DFT results

Calculations on a Mn dopant on a Te site in hexagonal GaTe [P6_3/mmc] (on 1 of 16 sublattice sites) with rVV10 yield a substitution energy of 2.9 eV.
With GGA-PBEsol, we obtain for a Ru dopant on a Fe site in CaIrFeGe2 (calcium iridium iron germanide) [I-4m2] (on 1 of 5 sublattice sites) a substitution energy of -0.5 eV.
With GGA-PBEsol, we obtain for a (11-20)-oriented surface of CoPt2Pd intermetallic [R-3m] (film thickness 8.1 Å) a work function of 5.1 eV.
With optB88-vdW, we obtain for Sr10Bi4O3 [I4/mmm] a density of states within about 0.4 eV of the Fermi level of 0.454 states/eV per atom.
Calculations on a Se dopant on a S site (next to 1 Cr and 2 Sb) in Sb2CrS6 [P-1] (on 1 of 24 sublattice sites) with M06-SX yield a net spin moment of the cell of 10 μB and a largest spin moment on one atom of 3.192 μB.
Calculations on the (100) surface of Ir3RhAl4 [I4/mmm] (8.4 Å film) with GGA-PBEsol yield a calculated band gap of 0.0 eV.
With HSE12s, we obtain for the (11-20) surface of Hf2InC [R3m] (6.6 Å film) (remark: doubtful: it includes the strain energy of another functional's geometry) a surface energy of 2.3 J/m2.
With HSE06+D3, we obtain for a 2D sheet of CuAlTe2 (copper aluminum telluride) [Pm] (layer count 1) (remark: doubtful) a calculated smallest direct gap of 1.871 eV. Experiment gives bulk CuAlTe2 (I-42d) a band gap of 2.06 eV.
With r2SCAN+SOC, we obtain for B substituting for N (next to 3 Nb and 3 Zr) in HfZrNb2N4 [P-6m2] (1 in 16) a density of states within about 0.4 eV of the Fermi level of 0.364 states/eV per atom.
With GGA-PBEsol, we obtain for a (111)-oriented surface of Ti2Co6B (titanium cobalt boride) [Fm-3m] (film thickness 8.4 Å) a work function of 5.2 eV.
Calculations on TaV3Mo4 intermetallic [Pmmm] with HSE yield a density of states within about 0.4 eV of the Fermi level of 0.673 states/eV per atom.
Calculations on a (11-20)-oriented surface of Rb2YScS4 (rubidium yttrium scandium sulfide) [P-3m1] (film thickness 7.8 Å) with GGA-PBEsol yield a calculated band gap of 2.1 eV.
Calculations on Ti4RhCo intermetallic [P4/mmm] with GGA-PBEsol yield an elastic constant C13 of 121.0 GPa, an elastic constant C33 of 241.0 GPa, an elastic constant C44 of 86.69 GPa, a largest spin moment on one atom of 0.245 μB, a Poisson's ratio (Hill average) of 0.296 and a longitudinal speed of sound in a polycrystal of 6.334 km/s.
Calculations on ordered GaP0.75Sb0.25 (100) [I-42m] (film thickness 8.4 Å) with rev-vdW-DF2 (remark: doubtful: the cells may differ in a second way, such as a distortion that only some of them made, so their differences needn't come from the stated change) yield a work function of 4.9 eV.
Calculations on Sr4BiSbO [Cmcm] with r²SCAN yield a volume of 31 Å³/atom.
With GGA-PBEsol, we obtain for HfTaGe (hafnium tantalum germanide) [P4/nmm] (remark: without LO-TO splitting) a top optical phonon of 245 cm-1.